PBE+D3 run on monoclinic GeSi₂N₄ [#11], neutral N vacancy (site 2 of 4), 28-atom supercell finished: calculated largest spacing between adjacent energy levels near the Fermi level = 1.113 eV, calculated E_gap (HOMO-LUMO) = 0.000 eV
HSE06 hybrid DFT run on rhombohedral BaTiO₃ finished: calculated largest spacing between adjacent energy levels near the Fermi level = 3.750 eV, calculated E_gap (HOMO-LUMO) = 3.750 eV; vs lab value: BaTiO3 (perovskite, P4mm): band gap 3.3 eV (approximate)
r2SCAN meta-GGA run on tetragonal Al₃PAs₂ [#119], Be-on-Al substitution (next to 4 As), 1/15 substitution finished: calculated largest spacing between adjacent energy levels near the Fermi level = 1.730 eV, calculated E_gap (HOMO-LUMO) = 0.000 eV
PBE0@PBE run on trigonal K₂PtC₂ [#164], neutral Pt vacancy, 30-atom supercell finished: calculated largest spacing between adjacent energy levels near the Fermi level = 2.699 eV, calculated E_gap (HOMO-LUMO) = 2.699 eV
DFT (PBE) run on calcite-type FeBO₃ (remark: doubtful) finished: calculated largest spacing between adjacent energy levels near the Fermi level = 0.884 eV, calculated E_gap (HOMO-LUMO) = 0.884 eV
HSE06@PBE run on orthorhombic Ge₂N₂O [#36], neutral native O interstitial, 30-atom supercell finished: calculated largest spacing between adjacent energy levels near the Fermi level = 3.686 eV, calculated E_gap (HOMO-LUMO) = 3.686 eV
DFT (PBE) run on monoclinic Cd₅HgS₃Te₃ [#6], neutral Cd vacancy (site 2 of 5), 24-atom supercell finished: calculated largest spacing between adjacent energy levels near the Fermi level = 0.299 eV, calculated E_gap (HOMO-LUMO) = 0.299 eV
r2SCAN+rVV10 run on 4H-SiC [P63mc], neutral C vacancy (site 1 of 2), 72-atom cell finished: calculated largest spacing between adjacent energy levels near the Fermi level = 1.411 eV, calculated E_gap (HOMO-LUMO) = 0.000 eV; vs lab value: undoped SiC (4H, P63mc): band gap 3.27 eV (298 K)
HSE06@PBE run on monoclinic Na₂HCl [#12], +0.5% biaxial strain in the (10-10) plane ({211} of the parent cubic lattice) finished: calculated largest spacing between adjacent energy levels near the Fermi level = 4.985 eV, calculated E_gap (HOMO-LUMO) = 4.985 eV
DFT (PBEsol) run on tetragonal InAlP₂ [#115], Sn-on-In substitution, 25% Sn doping finished: calculated largest spacing between adjacent energy levels near the Fermi level = 0.618 eV, calculated E_gap (HOMO-LUMO) = 0.000 eV; vs lab value: Al0.5In0.5P (alloy, F-43m): smallest direct gap 2.69 eV (film, 5 K)
HSE06 hybrid DFT run on SnSi2O6 [C2], Ga substituting for Sn, 1 in 4 finished: calculated largest spacing between adjacent energy levels near the Fermi level = 4.495 eV, calculated E_gap (HOMO-LUMO) = 0.000 eV, total magnetic moment per cell = 1 Bohr magnetons, largest local spin magnetic moment μ_spin = 0.166 Bohr magnetons
DFT (PBE) run on cubic Ge₃N₄ [#220], In-on-Ge substitution, 1/12 substitution finished: calculated largest spacing between adjacent energy levels near the Fermi level = 1.209 eV, calculated E_gap (HOMO-LUMO) = 0.000 eV
PBE+D4 run on Al4P2AsSb [P-42m] finished: calculated largest spacing between adjacent energy levels near the Fermi level = 0.590 eV, calculated E_gap (HOMO-LUMO) = 0.590 eV
HSE06@PBE run on trigonal In₃Ga₂AlN₆ [#156] finished: calculated largest spacing between adjacent energy levels near the Fermi level = 1.513 eV, calculated E_gap (HOMO-LUMO) = 1.513 eV
r2SCAN meta-GGA run on tetragonal Li₂BaSrH₆ [#123] finished: calculated largest spacing between adjacent energy levels near the Fermi level = 2.527 eV, calculated E_gap (HOMO-LUMO) = 2.527 eV
DFT-LDA run on trigonal MoWSSe₃ [#156] finished: calculated largest spacing between adjacent energy levels near the Fermi level = 0.648 eV, calculated E_gap (HOMO-LUMO) = 0.648 eV